thortveitite-type Zn2P2O7 by PBEsol -> volume 10.8 A^3/atom; vs experiment: Zn2P2O7 (C2/c): volume = 10.96 Å³/atom (diffraction)